formula & symmetry & system & method & remark & result & lab value \\
\hline
CaPb$_3$Ru$_4$O$_{14}$(10$\bar{1}$4) surface & R$\bar{3}$m, rhombohedral & - & r2SCAN meta-GGA & - & surface energy γ 1.08 J/m² & - \\
Zr$_{24}$AsO$_{47}$(001) surface & P1, triclinic & - & r2SCAN meta-GGA & - & surface energy γ 1.13 J/m² & - \\
BaZr16C12O8 & R-3m & - & r2SCAN meta-GGA & - & mass per unit volume 5.66 g/cm³; energy relative to competing phases 67 meV per atom; atomization energy per atom 7.45 eV per atom; density of states at the Fermi energy 0.08 per eV per atom & - \\
NaAuSc$_6$I$_{12}$ & R$\bar{3}$, rhombohedral & - & r2SCAN+rVV10 & - & volume 33.2 A^3/atom & - \\
Zr2Ru3OsSi2 & R3m & (0001) surface & r2SCAN meta-GGA & may be polar & surface energy γ 2.64 J/m² & - \\
HfGe2O6 & P-31m & - & r2SCAN meta-GGA & - & net spin moment 0.00 μB per atom & - \\
ScAlO$_3$ & P6$_3$/mmc, hexagonal & - & r2SCAN meta-GGA & - & net spin moment 0.00 μB per atom & - \\
Rh$_3$SnGe$_2$(20$\bar{2}$1) surface & P6/mmm, hexagonal & - & DFT-LDA & - & vacuum work function 4.98 eV & - \\
La$_3$TaSe$_3$S$_4$ & P6$_3$, hexagonal & - & r2SCAN meta-GGA & - & mass per unit volume 5.43 g/cm³; energy relative to competing phases 29 meV per atom; atomization energy per atom 5.53 eV per atom & - \\
BaO & P6$_3$/mmc, hexagonal & - & r2SCAN meta-GGA & - & electron density-of-states effective mass 1.41 m_e; hole density-of-states effective mass 3.06 m_e; smallest splitting between the lowest and next conduction bands near the conduction band minimum 0.60 eV; smallest principal value of the conduction-band effective mass tensor 0.58 m_e; heaviest principal electron mass 0.65 m_e; absolute CBM offset between spin channels 0.00 eV & BaO (phase not stated): electron mass 0.59 m_e (600 K, Hall mobility) \\
TlCd$_3$TiTa$_3$O$_{14}$ & R$\bar{3}$m, rhombohedral & - & a fit to the RPA's screening (on r2SCAN's bands) & - & range-separation parameter μ 1.39 Å⁻¹ & - \\
MnIn$_4$As$_5$ & I$\bar{4}$, tetragonal & - & r2SCAN meta-GGA & - & formation energy from the elements -0.32 eV per atom & - \\
cubic double perovskite Sr$_2$AlNbO$_6$ & - & - & HSE06 hybrid DFT & - & volume 11.7 A^3/atom & - \\
Ba8AgBi8Cl39 & P2 & - & HSEsol & - & net spin moment 0.00 μB per atom & - \\
CsKPtTe$_3$ & P$\bar{1}$, triclinic & - & r2SCAN+rVV10 & - & formation energy from the elements -0.83 eV per atom & - \\
Mg$_3$V$_2$O$_8$ & R$\bar{3}$m, rhombohedral & - & HSE06 hybrid DFT & - & computed band gap E$_g$ 5.13 eV & Mg3V2O8 (Cmce): optical gap 3.85 eV (fundamental absorption boundary, optical absorption) \\
Ru4ZnSi3 & Im-3m & interstitial H & r2SCAN meta-GGA & in a cell of 8 atoms & binding energy E$_b$ of one inserted H atom -1.06 eV; relaxation volume Ω$_{rel}$ of an interstitial hydrogen atom 4.9 Å³ & - \\
CaAl2O4 & P21/c & - & HSE06 hybrid DFT & - & computed band gap E$_g$ 6.26 eV & - \\
BaV$_2$O$_6$(001) surface & C222, orthorhombic & - & RPBE & relaxed again to a volume 9% larger than its try's & adsorption energy of atomic hydrogen at the GGA-RPBE level 0.31 eV & - \\
NiHf$_{31}$O$_{64}$ & Cm, monoclinic & - & r2SCAN meta-GGA & - & mass per unit volume 10.30 g/cm³; energy relative to competing phases 59 meV per atom; atomization energy per atom 7.65 eV per atom & - \\
HgCd7Te8 & F-43m & - & r2SCAN+rVV10 & - & mass per unit volume 6.01 g/cm³; energy relative to competing phases 2 meV per atom; atomization energy per atom 2.33 eV per atom & - \\
CsSiAsTe & P$\bar{1}$, triclinic & - & r2SCAN meta-GGA & - & net spin moment 0.00 μB per atom & - \\
W$_2$As$_3$ & C2/m, monoclinic & - & r2SCAN meta-GGA & - & computed band gap E$_g$ 0.00 eV & band gap 0 eV (metallic, no gap) \\
Rh & P6$_3$/mmc, hexagonal & - & r2SCAN meta-GGA & - & mass per unit volume 12.44 g/cm³; energy relative to competing phases 22 meV per atom; atomization energy per atom 5.42 eV per atom; density of states at the Fermi energy 1.33 per eV per atom & Rh (Fm-3m): cohesive energy 5.76 eV per atom (sublimation enthalpy); Rh (fcc, Fm-3m): density 12.4 g/cm³ (293 K) \\
BiMg$_3$Al$_5$Te$_9$ & P1, triclinic & - & r2SCAN+rVV10 & - & formation energy from the elements -0.61 eV per atom & - \\
Sc3Hf3Pd2Al4 & F-43m & - & r2SCAN meta-GGA & - & formation energy from the elements -0.57 eV per atom & - \\
NaCa$_4$B$_3$N$_6$ & R$\bar{3}$m, rhombohedral & - & DD-r2SCANH & - & DD-r2SCANH minimum direct gap minus fundamental gap 0.58 eV & - \\
BaSr$_2$La$_2$YTe$_6$ & P$\bar{4}$m2, tetragonal & - & r2SCAN+rVV10 & - & mass per unit volume 5.70 g/cm³; energy relative to competing phases 70 meV per atom; atomization energy per atom 4.67 eV per atom; density of states at the Fermi energy 0.42 per eV per atom & - \\
ZrSiS$_4$ & C2/m, monoclinic & - & HSE06 hybrid DFT & - & computed band gap E$_g$ 2.05 eV & - \\
TiTaCr2C3 & Cm & - & DFT (PBEsol) & - & net spin moment 0.00 μB per atom & - \\
Cs$_2$AgVTe$_4$ & Fddd, orthorhombic & neutral vacant Ag site & r2SCAN+rVV10 & - & vacancy-induced change in total magnetic moment 0.00 μB & - \\
TiVW$_2$ & Fm$\bar{3}$m, cubic & - & r2SCAN meta-GGA & - & volume 15.5 A^3/atom & - \\